{"formula": "monoclinic ZnHg5SSe5", "sg": "Pm", "xc": "PET-OMat-S (machine-learned potential)", "remark": "without LO-TO splitting", "ω_max(Γ) [cm^-1]": 234}
{"formula": "La2RuAlO6", "sg": "P4/mmm", "xc": "CHGNet 0.3.0 (machine-learned potential)", "remark": "without LO-TO splitting", "ω_max(Γ) [cm^-1]": 789}
{"formula": "trigonal ordered Cd0.5Hg0.5Te", "sg": "P3m1", "case": "at 4 GPa", "xc": "PBE", "remark": "without LO-TO splitting", "ω_max(Γ) [cm^-1]": 163}
{"formula": "InAlSb2", "sg": "P-4m2", "xc": "PBE+D4", "remark": "without LO-TO splitting", "ω_max(Γ) [cm^-1]": 311}
{"formula": "wurtzite AlSb", "sg": "P63mc", "case": "+2.4% biaxial strain in the (0001) plane", "xc": "PBE", "remark": "without LO-TO splitting", "ω_max(Γ) [cm^-1]": 303, "experimental value": "unstrained AlSb (F-43m): highest zone-centre phonon 319 cm⁻¹ (infrared reststrahlen reflectivity)"}
{"formula": "tetragonal ordered Hf0.5Zr0.5Se2", "sg": "I-4m2", "xc": "MACE-MPA-0 (machine-learned potential)", "remark": "without LO-TO splitting", "ω_max(Γ) [cm^-1]": 147}
{"formula": "tetragonal NiRuGeSi", "sg": "P4mm", "xc": "MACE-MPA-0 (machine-learned potential)", "remark": "without LO-TO splitting", "ω_max(Γ) [cm^-1]": 304}
{"formula": "tetragonal potassium gallium selenide KGaSe2", "sg": "I-42d", "xc": "PBE", "remark": "without LO-TO splitting", "ω_max(Γ) [cm^-1]": 237}
{"formula": "hexagonal chromium disilicide", "xc": "TPSS", "remark": "without LO-TO splitting", "ω_max(Γ) [cm^-1]": 488, "experimental value": "highest zone-centre phonon 456 cm⁻¹ (the highest Raman-active mode, at 295 K, by Raman spectroscopy, on a single crystal)"}
{"formula": "trigonal ordered In0.25Ga0.25Al0.5Sb", "sg": "P3m1", "case": "biaxial ε_∥ = -3%, (0001) plane", "xc": "PET-MAD-S 1.6 (machine-learned potential)", "remark": "without LO-TO splitting", "ω_max(Γ) [cm^-1]": 332}
{"formula": "zinc-blende indium monophosphide", "case": "+3% biaxial (001) strain at constant perpendicular cell length", "xc": "RPBE", "remark": "without LO-TO splitting", "ω_max(Γ) [cm^-1]": 253, "experimental value": "unstrained InP (zinc blende (B3), F-43m): highest zone-centre phonon 306.9 cm⁻¹ (confocal micro-Raman)"}
{"formula": "trigonal elemental sulfur", "sg": "P3_221", "xc": "r²SCAN", "remark": "doubtful: it relaxed to a cell whose proportions differ from the given one's by over 8%; without LO-TO splitting", "ω_max(Γ) [cm^-1]": 493, "experimental value": "S (Fddd): highest zone-centre phonon 477 cm⁻¹ (the highest of the modes with A_g symmetry, below 20 K, by vibrational spectroscopy)"}
{"formula": "orthorhombic ordered Ba0.5Ca0.5ZrO3", "sg": "Amm2", "xc": "rigid-ion Morse (force field)", "remark": "without LO-TO splitting", "ω_max(Γ) [cm^-1]": 910}
{"formula": "Cd2STe", "sg": "R3m", "xc": "Stillinger-Weber (force field)", "remark": "without LO-TO splitting", "ω_max(Γ) [cm^-1]": 347}
{"formula": "hcp cobalt metal", "sg": "P6_3/mmc", "case": "biaxial ε_∥ = +1.2%, (0001) plane", "xc": "PET-OMat-S (machine-learned potential)", "remark": "without LO-TO splitting", "ω_max(Γ) [cm^-1]": 265}
{"formula": "cubic argentous oxide", "xc": "vdW-DF-cx", "remark": "without LO-TO splitting", "ω_max(Γ) [cm^-1]": 558, "experimental value": "highest zone-centre phonon 540 cm⁻¹ (powder, 300 K, far-infrared absorption)"}
{"formula": "orthorhombic intermetallic BaSrSn", "sg": "Imm2", "xc": "MACE-MPA-0 (machine-learned potential)", "remark": "without LO-TO splitting", "ω_max(Γ) [cm^-1]": 107}
{"formula": "rhombohedral ordered MgS0.6Se0.4", "sg": "R3m", "xc": "MACE-MPA-0 (machine-learned potential)", "remark": "without LO-TO splitting", "ω_max(Γ) [cm^-1]": 379}
{"formula": "rhombohedral hafnium germanate", "sg": "R-3m", "xc": "MACE-MPA-0 (machine-learned potential)", "remark": "without LO-TO splitting", "ω_max(Γ) [cm^-1]": 573}
{"formula": "BaSr2Zn3O6", "sg": "C2", "xc": "rigid-ion Morse (force field)", "remark": "without LO-TO splitting", "ω_max(Γ) [cm^-1]": 738}
{"formula": "GaBNAs", "sg": "P-6m2", "xc": "r2SCAN+D4", "remark": "without LO-TO splitting", "ω_max(Γ) [cm^-1]": 939}
{"formula": "CuPt-ordered In0.5Ga0.5As", "xc": "PET-OMat-S (machine-learned potential)", "remark": "without LO-TO splitting", "ω_max(Γ) [cm^-1]": 232}
{"formula": "cubic ordered Mg0.5Cd0.5", "sg": "Fd-3m", "xc": "PET-OMat-S (machine-learned potential)", "remark": "without LO-TO splitting", "ω_max(Γ) [cm^-1]": 208}
{"formula": "tetragonal intermetallic Cr2Tl", "sg": "I4/mmm", "case": "biaxial ε_∥ = +1.5%, (001) plane", "xc": "PBEsol", "remark": "without LO-TO splitting", "ω_max(Γ) [cm^-1]": 322}
{"formula": "Ta2GeSi3", "sg": "C2", "xc": "SevenNet-0 (machine-learned potential)", "remark": "without LO-TO splitting", "ω_max(Γ) [cm^-1]": 310}
{"formula": "diamond-cubic germanium", "xc": "Tersoff (force field)", "remark": "without LO-TO splitting", "ω_max(Γ) [cm^-1]": 330, "experimental value": "highest zone-centre phonon 300 cm⁻¹ (at room temperature, by Raman spectroscopy, on intrinsic Ge)"}
{"formula": "orthorhombic ordered W0.5Mo0.5", "sg": "Cmmm", "case": "+2% biaxial (010) strain at constant perpendicular cell length", "xc": "PBE", "remark": "without LO-TO splitting", "ω_max(Γ) [cm^-1]": 220}
{"formula": "h-BN-type magnesium monoxide", "xc": "SevenNet-0 (machine-learned potential)", "remark": "without LO-TO splitting", "ω_max(Γ) [cm^-1]": 504, "experimental value": "MgO (rocksalt, Fm-3m): highest zone-centre phonon 401 cm⁻¹ (powder, IR absorption)"}
{"formula": "monoclinic aluminum scandium indium nitride AlSc4InN6", "sg": "C2/m", "xc": "MACE-MPA-0+D3(BJ) (machine-learned potential)", "remark": "without LO-TO splitting", "ω_max(Γ) [cm^-1]": 639}
{"formula": "rhombohedral bismuth antimonide", "sg": "R3m", "xc": "LDA", "remark": "without LO-TO splitting", "ω_max(Γ) [cm^-1]": 116}
{"formula": "cubic copper cobalt telluride CuCo5Te8", "sg": "F-43m", "xc": "PET-OMat-S (machine-learned potential)", "remark": "without LO-TO splitting", "ω_max(Γ) [cm^-1]": 234}
{"formula": "monoclinic Pt2Pb3S4Se", "sg": "Cm", "xc": "MACE-MPA-0 (machine-learned potential)", "remark": "without LO-TO splitting", "ω_max(Γ) [cm^-1]": 286}